1T-NiTe2 (P-3m1) | vdW-DF2 | net magnetization 0.00 μ_B/atom
polydymite (trinickel tetrasulfide) | PBE+U | net magnetization 0.03 μ_B/atom
filled skutterudite CeOs4P12 | revTPSS | Ce spin magnetic moment ms 0.00 μ_B
alpha-lithium oxide, geometry: r2SCAN | G₀W₀@r2SCAN | theoretical energy band gap 8.20 eV; vs experiment: band gap 8.0 eV (single crystal)
Bi1 Eu1 O9 W2 (Pnma) | PBE0 | theoretical energy band gap 3.57 eV
C15 ZrFe2 (Fd-3m) | DFT (r2SCAN) | energy required to separate the solid into free neutral atoms 5.20 eV/atom
FeBr2 (iron(II) bromide) (P-3m1) | hybrid DFT (HSE06) | formation enthalpy -1.02 eV/atom; vs experiment: formation enthalpy -250 kJ/mol (298 K)
Cs2NaBiCl6 (cesium sodium bismuth chloride) (Fm-3m) | hybrid DFT (HSE06) | theoretical energy band gap 4.68 eV; vs experiment: optical gap 3.1 eV (powder, diffuse reflectance)
K2CuNbS4 (Fddd) | HSE06+D3 | formation enthalpy -1.16 eV/atom
6H-B Ba3NiSb2O9 | r2SCANh | theoretical energy band gap 2.29 eV
UO (uranium monoxide) (Fm-3m) | HSEsol | U spin magnetic moment ms 1.76 μ_B
RbBa2P5O15 (Pc) | HSEsol | volume 14.9 Å^3/atom; vs experiment: volume 14.94 Å³/atom (173 K, diffraction)
SrB4O7 (Pmn21) | vdW-DF-cx | a 10.715 Å | unit-cell parameter b 4.430 Å | cell length c 4.242 Å; vs experiment: a = 10.724, b = 4.447, c = 4.239 Å (diffraction, on the paper's own axes)
diamond-cubic germanium (Fd-3m) | PET-OMAD, harmonic, on a structure that the potential relaxed and DFT didn't (remark: the same as without the splitting, since it has no polar mode) | highest Γ-point phonon frequency including LO-TO splitting 284 cm^-1; vs experiment: zone-centre LO phonon 300 cm⁻¹ (298 K, Raman)
Hg7InS6Cl5 (P-1) | vdW-DF3-opt2 | a 7.458 Å | unit-cell parameter b 10.434 Å | cell length c 13.796 Å | angle between the b and c axes 108.95 ° | unit-cell angle β 105.22 ° | interaxial angle gamma 93.44 °
YbCl2 (Pbca) | revPBE | theoretical energy band gap 0.88 eV